Calculated properties

Formula & Symmetry & Case & lab value & Method & Remark & Result \\
\hline
Lu$_3$Cu$_3$SeS$_5$ & P31m & applied [1$\bar{1}$00]–[11$\bar{2}$0] shear of +4.5% & - & r2SCAN+D4 & doubtful & mean electron effective mass 0.66 m_e \\
W$_2$Re$_3$S$_6$Se$_4$ & Cm & under 2 GPa & - & r2SCAN+D3(BJ) & - & volume 18 Å³/atom \\
NaHSe & C2/m & - & NaHSe (II, R-3m): formation enthalpy = -116.3 kJ/mol, or -0.4018 eV/atom & N12 & doubtful: it includes the strain energy of another functional's geometry & formation energy -0.4 eV/atom \\
Mn$_8$CoNi$_3$Al$_4$ & P$\bar{4}$3m & - & - & PBEsol+DMFT & - & largest lasting moment of a d shell in the paramagnet 2.558 μB; largest instantaneous moment of a d shell 2.985 μB \\
AgAlS2 & P3m1 & +4.5% shear strain between [1-100] and [0001] & unstrained AgAlS2 (chalcopyrite, I-42d): band gap = 3.13 eV & DD-RSH-CAM & - & computed smallest direct gap 3.016 eV \\
Ag2Co2PtAl5 & C2/m & - & - & GGA-PBEsol & - & formation energy -0.4 eV/atom \\
In2Al3P4Sb & Imm2 & on the lattice of In2Al3As4Sb & - & GGA-PBEsol & - & computed smallest direct gap 0.592 eV \\
Y$_4$Rh$_2$Co$_2$BC & I4/mmm & uniaxial [001] strain of -1% & - & r²SCAN & - & density of states within about 0.2 eV of the Fermi level 0.356 states/eV per atom; spin polarisation near the Fermi level -14.05 %; largest spin moment on one atom 0.982 μB \\
Bi$_2$Te$_3$ & Fdd2 & (100) biaxial strain, ε = +2% & unstrained Bi2Te3 (R-3m): smallest direct gap = 0.18 eV & HSE06 & - & computed smallest direct gap 0.898 eV \\
C$_9$H$_5$F$_3$MoO$_3$ & P1 & under 2 GPa & - & rVV10 & - & computed smallest direct gap 2.836 eV \\
BaSrRu$_2$O$_6$ & Imm2 & +1.5% axial strain along [001] at fixed cross-section & - & PBEsol+DMFT & - & largest lasting moment of a d shell in the paramagnet 1.182 μB; largest instantaneous moment of a d shell 1.841 μB; mass enhancement of the quasiparticles 2.459 \\
Nb & - & - & volume = 17.98 Å³/atom (diffraction) & GGA-PBEsol & - & volume 17 Å³/atom \\